Computed values

Calculations on tetrataenite (FeNi) (pH: 0) with a Pourbaix diagram (r2SCAN, with tabulated energies of ions and oxides) yield a thermodynamic driving force for aqueous decomposition at pH 0 and a potential of 0 V of 0.96 eV/atom, a dissolved plus gaseous atom fraction on an O- and H-free basis (pH = 0, E = 0 V) of 100 % and a Pilling–Bedworth ratio for the O-containing solids formed at pH 0 and 0 V of 0.0.